PET-OMAD-S (machine-learned potential) gives Sn2PbSi (space group #160) a volume of 32.0 Å³/atom.
PET-OMAD-S (machine-learned potential) predicts that CdZn2Se3 (space group #44) has a volume of 24.1 Å³/atom.
r2SCAN predicts that YGaCO (space group R-3m) has a volume of 13.7 Å³/atom.
LDA gives PtN2O2 (space group R-3m) (at 3 GPa) a volume of 11.8 Å³/atom.
BEEF-vdW gives NaK2P (space group Fm-3m) a volume of 31.5 Å³/atom.
PBEsol gives VS2 (space group #136) a volume of 16.7 Å³/atom.
r2SCAN predicts that Ta4ZnGeC2 (space group #187) has a volume of 14.2 Å³/atom.
Experiment gives Cu2ZnSnSe4 (I-42m) a volume of 22.93 Å³/atom (diffraction). HSE06 gives stannite Cu2ZnSnSe4 a volume of 23.4 Å³/atom.
r2SCAN gives Cs2KYCl6 (space group #225) a volume of 35.0 Å³/atom.
r2SCAN predicts that BeZnTe2 (space group #115) (+0.75% uniaxial strain along [001]) has a volume of 25.6 Å³/atom.
LDA predicts that Cs4AgI3 (space group #65) has a volume of 51.6 Å³/atom.
PBEsol gives Cu4SnAs10 (space group #160) a volume of 21.2 Å³/atom.